Calculated properties

HfSn₃Se₈ (hafnium tin selenide) (P3̄m1, No. 164) | LDA (remark: doubtful: it includes the strain energy of another functional's geometry) | ΔHf: -0.5 eV per atom
MgCu₂SiS₄ (I4̄2m, No. 121) | r2SCAN | ΔHf: -0.9 eV per atom
TiWS₂Se₂ (P3̄m1, No. 164), biaxially strained by +1% in the (0001) plane | GFN1-xTB (tight binding) (remark: doubtful: it relaxed to a cell whose proportions differ from the given one's by over 8%) | electronic density of states near the Fermi level (within about 0.4 eV): 0.636 states/eV per atom | strain energy: 2.059 meV atom⁻¹ | half-trace of the in-plane stress tensor (compression negative): 1.678 GPa
intermetallic MnAg₂Sn (Fm3̄m, No. 225), lattice fixed to that of MnPd₂Sn | MS2 | electronic density of states near the Fermi level (within about 0.2 eV): 0.269 states/eV per atom | avg. Fermi velocity vF: 8.611 10⁵ m/s | spin polarisation of the electronic states near the Fermi level: -25.94 % | highest spin magnetic moment among all atomic sites: 3.847 μB
delafossite CuMnO₂ (R3̄m, No. 166) | MS0 | electronic density of states near the Fermi level (within about 0.2 eV): 0.392 states/eV per atom | avg. Fermi velocity vF: 2.042 10⁵ m/s | spin polarisation of the electronic states near the Fermi level: 100 % | highest spin magnetic moment among all atomic sites: 3.857 μB; vs expt.: CuMnO2 (triclinic, magnetically ordered, P-1): ordered moment 3.05 μB (powder, for Mn, earlier neutron diffraction)
intermetallic Fe₃Ir₂PdNi₆ (Pmm2, No. 25), lattice fixed to that of Fe₃Co₂PdNi₆ | HSE06 | computed VBM–CBM gap: 0.0 eV
ScTiP₂ (scandium titanium phosphide) (R3̄m, No. 166), lattice fixed to that of ScHfP₂ | PBEsol | computed VBM–CBM gap: 0.0 eV
Mg₃Cd₃S₄Se₂ (P3m1, No. 156), lattice fixed to that of Mg₃Zn₃S₄Se₂ | PBEsol | reciprocal of the direction-averaged inverse hole effective mass: 0.453 m₀
intermetallic MnFe₂Pd₂Ni₇ (Pmm2, No. 25), biaxially strained by +3% in the (001) plane | PBEsol | maximum first-shell bond length around palladium: 2.614 angstrom | out-of-plane strain ε⊥ for the (001) orientation: -3.595 %
Ga₂AlB₂P₅ (R3m, No. 160) | PBEsol | me*: 0.42 m₀
Mg3HfCo8 (P3m1) | MACE-MPA-0 (machine-learned potential) | ΔHf: -0.1 eV per atom
W2Mo2SeTe7 (P3m1), +2% uniaxial strain along [1-100] | r²SCAN+rVV10 | me*: 0.71 m₀
ordered Si₀.₅Sn₀.₅ (I4̄, No. 82), (001)-plane biaxial strain: +1.6%, cell clamped out of plane | PBEsol | computed VBM–CBM gap: 0.4 eV
SrRuFeO₆ (strontium ruthenium iron oxide) (P3̄1c, No. 163) | PBEsol (remark: doubtful) | mean atomic volume: 13 Å³ per atom
intermetallic MnFeCo₃Ni₃ (Cccm, No. 66) | PBEsol | computed VBM–CBM gap: 0.0 eV
intermetallic Nb₄Mo₃Ir₂ (P3̄m1, No. 164) | PET-OMat-S (machine-learned potential) | bulk modulus K: 229 GPa
HgCoC₄N₄Se₄ (I4̄, No. 82), biaxially strained by -0.8% in the (001) plane | PET-OMat-S+D3(BJ) (machine-learned potential) (remark: doubtful: it relaxed to a cell whose proportions differ from the given one's by over 8%) | mean atomic volume: 21 Å³ per atom; vs expt.: unstrained HgCoC4N4Se4 (I-4): volume 21.00 Å³/atom (213 K, diffraction)
CoNi2Ag3Pt6 (Pm) | EAM (force field) (remark: without LO-TO splitting) | top zone-centre optical mode: 248 cm-1
NiVO4 (C2/m), -1.5% uniaxial strain along [010] | r2SCAN | mean atomic volume: 11 Å³ per atom
intermetallic CaAgGa₃ (I4̄m2, No. 119) | PET-MAD-S 1.6 (machine-learned potential) (remark: without LO-TO splitting) | top zone-centre optical mode: 238 cm-1
C₂N₂O (Cmce, No. 64) | rVV10 | onset of the high-absorption region (α ≥ 10/μm): 6.126 eV | reflectivity at 589 nm: 6.413 % | real refractive index (589 nm): 1.678 | optical constant k at λ = 589 nm: 0.000 | real refractive index (193 nm): 2.601 | optical constant k at λ = 193 nm: 0.383
intermetallic NpSn₃ (Pm3̄m, No. 221), biaxially strained by +1.5% in the (001) plane | PBEsol | electronic density of states near the Fermi level (within about 0.4 eV): 1.679 states/eV per atom | highest spin magnetic moment among all atomic sites: 3.832 μB | strain energy: 3.692 meV atom⁻¹ | half-trace of the in-plane stress tensor (compression negative): 1.550 GPa; vs expt.: unstrained NpSn3 (AuCu3 type, Pm-3m): ordered moment 0.3 μB (for Np, Mössbauer resonance)
TiPdGe (titanium palladium germanide) (Pnma, No. 62), under uniaxial strain of +1% in the [001] direction | r2SCAN (remark: doubtful: the average over energy may be far from the value at the Fermi level itself, and can even change the other way) | electronic density of states near the Fermi level (within about 0.4 eV): 0.423 states/eV per atom
HfCrN (P4/nmm), +2% uniaxial strain along [001] | rMS-RPBEl | electronic density of states near the Fermi level (within about 0.2 eV): 0.468 states/eV per atom | strain energy: 4.387 meV atom⁻¹ | stress along the uniaxial loading direction (positive for tension): 6.538 GPa
cadmium selenide (CdSe) (P6₃/mmc, No. 194) | TASK | computed min. direct gap: 1.467 eV; vs expt.: CdSe (P63mc): band gap 1.74 eV (300 K)
Lu₂SiSe (R3̄m, No. 166) | PBEsol | lowest ω_opt(Γ) (< 0 if imaginary): 98.24 cm-1
FeNbF₆ (iron niobium fluoride) (Fm3̄m, No. 225), pressure: 1.5 GPa | rVV10 | electronic density of states near the Fermi level (within about 0.2 eV): 0.640 states/eV per atom | spin polarisation of the electronic states near the Fermi level: -100 % | highest spin magnetic moment among all atomic sites: 3.469 μB
Pb₄CdSe₂Te₃ (R3m, No. 160) | SG4 | computed VBM–CBM gap: 0.5 eV
Co₅Al₄Si (cobalt aluminum silicide) (P4/mmm, No. 123) | PBEsol | magnetic moment: 0.1 μB/atom
intermetallic Mo₅Rh₃Ni₂ (Cm, No. 8), pressure: 10 GPa | r2SCAN | unit-cell parameter a: 9.936 angstrom | lattice parameter b: 2.656 angstrom | unit cell dimension c: 10.25 angstrom | theoretical density: 11.15 g/cm³ | average nearest-neighbor distance: 2.577 angstrom | average Rh-site bond length (12 nearest neighbors): 2.672 angstrom
ordered Sn₀.₅Ge₁.₅Pb₃ (R3m, No. 160) | rSCAN (remark: doubtful: it includes the strain energy of another functional's geometry) | ΔHf: 0.3 eV per atom
Ga₂B₄AsSb₅ (Pmm2, No. 25) | HSE06 | computed min. direct gap: 0.534 eV